1. cesium silver bismuth chloride (I4/m, tetragonal), (100) face, 15.1 Å thick film: DFT (r2SCAN) ionization potential 5.90 eV [experimental value: Cs2AgBiCl6 (Fm-3m): ionisation energy 6 eV (film, UPS)]
2. CuC3NH4I (P-1), sheet, 1 layer: HSE06+D3 ionization potential 5.09 eV
3. TiP2O6F2 (P-3m1), sheet, 3 layers: r²SCAN+D3(BJ) ionization potential 8.17 eV
4. AgPbSeF (P4/nmm, tetragonal), (100) face, 12.3 Å thick film: hybrid DFT (HSE06) ionization potential 5.25 eV
5. Ag2CdSiTe4 (I-42m, tetragonal), (100) face, 9.4 Å thick film: hybrid DFT (HSE06) ionization potential 5.65 eV
6. ordered Hf0.8Zr0.2Se1.6Te0.4 (Cm, monoclinic), free-standing 2D crystal, 2L: HSE03 (remark: doubtful: this k-mesh is coarse for a metal) ionization potential 5.25 eV
7. β-RbCrCl3, (100) face, 12.0 Å thick film: DFT (r2SCAN) (remark: not the ground state) ionization potential 3.79 eV
8. Hf3S3Se2Te (Cm, monoclinic), free-standing 2D crystal, 2L: r²SCAN-L (remark: doubtful) ionization potential 5.18 eV
9. RbMgBi (P4/nmm), (100) surface, 12.4 Å film: DFT (LDA) ionization potential 3.60 eV
10. ordered Cd0.6Hg0.4Te (Imm2, orthorhombic), (100) face, 9.2 Å thick film: PBEsol+D3 ionization potential 5.20 eV
11. cadmium mercury telluride (Cd2HgTe3), slab cut parallel to the (100) plane, thickness ≈ 14 Å, indexed as {11-20} in the underlying hexagonal cell, Se substituted for the outermost Te: HLE16 ionization potential 6.84 eV
12. antifluorite lithium sulfide (Fm-3m, cubic), (110) face, 10.1 Å thick film: DFT-PBEsol ionization potential 5.41 eV